DFT-r2SCAN predicts that Al4Si2SeS [Aem2] has an enthalpy of formation of -0.37 eV/atom.
DFT-r2SCAN gives SnK2BrI3 [I4mm] a volume per atom of 47.7 Å³ per atom.
SOGGA gives Pt3Co4Ni [Pm] (remark: doubtful: it includes the strain energy of another functional's geometry) an enthalpy of formation of -0.03 eV/atom.
DFT-HSE06 gives UFe3B2 [P6/mmm] (+3% biaxial strain in the (0001) plane) a volume per atom of 10.7 Å³ per atom. Measurements on unstrained UFe3B2 (P6/mmm) find a volume of 11.04 Å³/atom (diffraction).
PBEsol+DMFT predicts that Ru4InCo [Pm] has a maximum dynamically screened moment of a d shell in the paramagnetic state of 0.426 μ_B, a maximum instantaneous local moment of a d shell of 1.595 μ_B and a quasiparticle mass enhancement factor m*/m_b of 1.395.
DFT-r2SCAN predicts that ordered Si0.25Ge0.75 [R3m] has a volumetric mass density of 4.633 g/cm³, a mean distance to the closest neighbouring atom of 2.417 angstrom, a lattice parameter a of 3.965 angstrom, a c of 38.85 angstrom and a mean distance d_avg of the 4 nearest atoms from the Si site of 2.415 angstrom.
DFT-HSE06 gives Sc4TaCd5 [P4/mmm] a volume per atom of 21.2 Å³ per atom.
DFT-PBEsol predicts that La2VNiO6 [R-3] (remark: not the ground state) has an electronic DOS in a window of about ±0.2 eV centered on the Fermi energy of 0.569 states/eV per atom, a degree of spin polarisation around E_F of 40.94 % and a largest single-site spin moment (m_max) of 1.354 μ_B.
MACE-MPA-0 (machine-learned potential) predicts that Na2AlGaSSe3 [P1] has an incompressibility of 30 GPa.
DFT-r2SCAN predicts that Y5Ge2O12 [C2/m] has an electronic DOS in a window of about ±0.4 eV centered on the Fermi energy of 0.643 states/eV per atom.
DFT-r2SCAN gives Cd2BaCs2Se4 [C2/m] an electron effective mass of 0.26 m_0.
DFT-r2SCAN gives Co2AgS4 [Fd-3m] a volume per atom of 16.3 Å³ per atom.
LMBJ predicts that AuCd2InS4 [I-42m] has a harmonic mean of the directional hole effective masses of 0.643 m_0.
r2SCAN+rVV10 predicts that InGeS3 [P-31m] has a harmonic mean of the directional hole effective masses of 1.227 m_0.
MACE-MPA-0 (machine-learned potential) gives Al3NiLuLa2Ge2 [Amm2] ([010] axis strained uniaxially by +3%) a volume per atom of 21.2 Å³ per atom.
SevenNet-0 (machine-learned potential) gives ScTaO4 [Cmmm] an enthalpy of formation of -3.20 eV/atom.